Crystal	Space group	System	Method	Result	experiment
B1 sodium bromide	-	under 2 GPa pressure	DFT-PBEsol	unit-cell edge length a 5.768 Å; theoretical density 3.562 g/cm3; average nearest-neighbor distance 2.884 Å; shortest center-to-vertex distance in the Br coordination polyhedron 2.884 Å; largest Br–ligand distance in the first coordination shell 2.884 Å; volumetric change -7.319 %	NaBr (NaCl structure, Fm-3m) at ambient pressure: density = 3.2 g/cm³; NaBr (cubic, Fm-3m) at ambient pressure: a = 5.96 Å (single crystal)
alpha-germanium monotelluride	R3m	-	DFT-PBEsol	unit-cell edge length a 4.165 Å; lattice parameter c 10.45 Å; theoretical density 6.355 g/cm3; average nearest-neighbor distance 2.838 Å	a = 4.162, c = 10.672 Å (polycrystal, 295 K, XRD), density = 6.14 g/cm³